ordered Hg0.25Cd0.75S0.5Se0.5 in P3m1, trigonal by WC => volume 26.6 Å³ per atom
nickel stannate in R-3, rhombohedral by AM05 => largest spin moment on one atom 1.548 μB
MoSeTe in P-6m2, hexagonal, biaxial ε_∥ = +2%, (0001) plane by LAK => theoretical band gap 0.00 eV
Ca4InBi in P4mm by PBE => formation energy -0.51 eV per atom
Li3NbS4 in P-43m, +2.25% biaxial strain in the (001) plane by optB88-vdW (remark: without LO-TO splitting) => highest zone-center phonon frequency 479 cm⁻¹
Ti3Al in P63/mmc by PBE => lowest optical phonon at the zone centre (negative if imaginary) 140.4 cm⁻¹
TiNbAlC in P-3m1, trigonal by PBE => volume 14.3 Å³ per atom
chalcopyrite CuGaTe2 in I-42d, -1.5% uniaxial strain along [001] by PBE => energy relative to the unstrained cell 0.864 meV/atom, uniaxial stress, positive in tension -0.639 GPa
WTiSe3Te, 2D slab by LDA (remark: doubtful) => work function 5.69 eV
Ag3Bi in Pm-3m, cubic by PET-OMAD-S (machine-learned potential) => formation energy 0.06 eV per atom
Sc3CoB2C2 in Imm2, orthorhombic by PET-OMat-S (machine-learned potential) (remark: without LO-TO splitting) => highest zone-center phonon frequency 1096 cm⁻¹
ordered Hg0.5Zn0.5S in P3m1, trigonal, under uniaxial strain of +0.8% in the [0001] direction by PW91 (remark: without LO-TO splitting) => highest zone-center phonon frequency 328 cm⁻¹
iron selenide in P4/nmm, tetragonal, biaxial ε_∥ = -1.5%, (001) plane by SCAN (remark: doubtful) => density of states within about 0.2 eV of the Fermi level 0.771 states/eV per atom, mean Fermi velocity 2.419 10⁵ m/s
Ge5Sn in P2/m, monoclinic, biaxial ε_∥ = +2.4%, (001) plane by PBEsol => volume 25.7 Å³ per atom
Ca2TiMnBi4 in P-4m2, tetragonal by r2SCAN (remark: doubtful: it includes the strain energy of another functional's geometry) => formation energy -0.47 eV per atom
GeSi2O6 in C2, monoclinic, under uniaxial strain of -0.75% in the [001] direction by r2SCAN => mean electron effective mass 0.53 electron masses
ordered In0.5Ga0.25Al0.25Sb in Pmm2, orthorhombic by r2SCAN => volume 31.9 Å³ per atom
titanium carbide in Fm-3m, cubic, fixed TiN cell by LDA => density of states within about 0.2 eV of the Fermi level 0.142 states/eV per atom, shear modulus (Hill average) 230.2 GPa, Young's modulus (Hill average) 569.3 GPa, elastic constant C11 760.8 GPa, elastic constant C12 159.2 GPa, elastic constant C44 192.3 GPa [measured: unstrained TiC (Fm-3m): shear modulus 186 GPa (single crystal, 298 K), Young's modulus 462 GPa (298 K), C11 513 GPa (single crystal, 298 K), C44 175 GPa; unstrained TiC (cubic, Fm-3m): C12 113 GPa (single crystal, 298 K)]
rhombohedral lanthanum aluminate in R-3c, rhombohedral by PET-OMat-S (machine-learned potential) => shear modulus (Hill average) 115.2 GPa, Young's modulus (Hill average) 284.9 GPa, energy relative to the Imma structure 0.20 meV/atom, Poisson's ratio (Hill average) 0.237, longitudinal speed of sound in a polycrystal 7.239 km/s, transverse speed of sound in a polycrystal 4.250 km/s
Ti3CoPd2Ge3 in Amm2, orthorhombic, under uniaxial strain of +0.5% in the [100] direction by AM05 => density of states within about 0.2 eV of the Fermi level 0.764 states/eV per atom
MgI2 in R-3m by PBE+D3(BJ) => theoretical smallest direct gap 3.680 eV
ZrSn3S8 in R-3m by PET-OMat-S (machine-learned potential) => volume 24.3 Å³ per atom
beta-Y2Si2O7 in C2/m, +3% uniaxial strain along [001], other dimensions held by r2SCAN => theoretical band gap 5.43 eV
GdNi2Ga2Al in P6/mmm, hexagonal by PBE+U => lattice constant a 9.051 Å, lattice constant c 4.074 Å